Mg3Ag12Hg3Ga2 [R32]
functional: r2SCAN
volume per atom: 18.2 A^3/atom

SrCa2Rh [Cmcm]
functional: r2SCAN
volume per atom: 32.1 A^3/atom

Rh3CuSb2 [P-3m1]
functional: r2SCAN+rVV10
volume per atom: 15.6 A^3/atom

Sr5Sn3 [I4/mcm]
functional: r2SCAN
volume per atom: 38.1 A^3/atom
expt.: volume 36.60 Å³/atom (diffraction)

LiSn(NH2)3 [P21/c]
functional: r2SCAN+rVV10
volume per atom: 10.5 A^3/atom

KTaSiO5 [P4_1]
functional: r2SCAN
volume per atom: 14.9 A^3/atom

famatinite Cu3SbS4 [I-42m]
functional: r2SCAN
volume per atom: 19.4 A^3/atom
expt.: volume 19.55 Å³/atom (diffraction)

SrPbHf2O6 [Imm2]
functional: HSE06
volume per atom: 13.8 A^3/atom

CrB-type YSi
functional: r2SCAN
volume per atom: 21.7 A^3/atom

CsCaI3 [I4/mcm]
functional: r2SCAN+rVV10
volume per atom: 44.7 A^3/atom

H2O [Cmcm]
functional: r2SCAN+rVV10
volume per atom: 6.9 A^3/atom
expt.: H2O (R-3): volume 8.45 Å³/atom (diffraction)

TlAcSe2 [P63/mmc]
functional: r2SCAN
volume per atom: 34.7 A^3/atom

antiperovskite Rb3AuO [Pm-3m]
functional: HSE06
volume per atom: 34.3 A^3/atom
expt.: volume 33.29 Å³/atom (diffraction)

PdICl [P2_1/c]
functional: r2SCAN+rVV10
volume per atom: 27.3 A^3/atom

AgLaOS [P4/nmm]
functional: r2SCAN+rVV10
volume per atom: 18.5 A^3/atom
expt.: volume 18.74 Å³/atom (diffraction)

TiTaC [Cmmm]
functional: PBE
volume per atom: 13.6 A^3/atom